{"formula": "MnCo", "sg": "R-3m, #166", "case": "uniaxially strained by +2% along [11-20]", "xc": "MEAM (force field)", "volume per atom [Å³/atom]": 11.6}
{"formula": "In3P2As", "sg": "Cc, #9", "xc": "MACE-MPA-0+D3(BJ) (machine-learned potential)", "volume per atom [Å³/atom]": 26.7}
{"formula": "LaYSc2O6", "sg": "Cm", "case": "+2.25% uniaxial strain along [100]", "xc": "DFT-PBEsol", "volume per atom [Å³/atom]": 13.2}
{"formula": "GeO2", "sg": "Pa-3, #205", "xc": "PET-OMat-S (machine-learned potential)", "volume per atom [Å³/atom]": 9.0, "experiment": "GeO2 (P42/mnm): volume = 9.20 Å³/atom (diffraction)"}
{"formula": "Sr2HfPbO6", "sg": "Amm2, #38", "xc": "DFT (LDA)", "volume per atom [Å³/atom]": 14.1}
{"formula": "La2CoNiTe6", "sg": "R-3, #148", "xc": "MACE-MPA-0 (machine-learned potential)", "volume per atom [Å³/atom]": 26.5}
{"formula": "NiAs-type CoSb", "sg": "P63/mmc", "xc": "PET-OMat-S (machine-learned potential)", "volume per atom [Å³/atom]": 16.9, "experiment": "volume = 16.79 Å³/atom (diffraction)"}
{"formula": "TiNbAlC", "sg": "P-3m1", "case": "+3.6% uniaxial strain along [0001]", "xc": "PET-OMAD-S (machine-learned potential)", "volume per atom [Å³/atom]": 14.3}
{"formula": "CaPbNb2O6", "sg": "P4/mmm, #123", "xc": "SevenNet-0 (machine-learned potential)", "volume per atom [Å³/atom]": 13.5}
{"formula": "In2GaN2As", "sg": "P3m1, #156", "case": "uniaxially strained by -1% along [0001]", "xc": "DFT-PBE", "volume per atom [Å³/atom]": 18.3}
{"formula": "TiSi2O6", "sg": "C222, #21", "case": "(001) biaxial strain, ε = +2%", "xc": "PET-OMat-S+D3(BJ) (machine-learned potential)", "volume per atom [Å³/atom]": 16.0}
{"formula": "TaP", "sg": "P-6m2, #187", "xc": "DFT (r2SCAN)", "volume per atom [Å³/atom]": 15.8}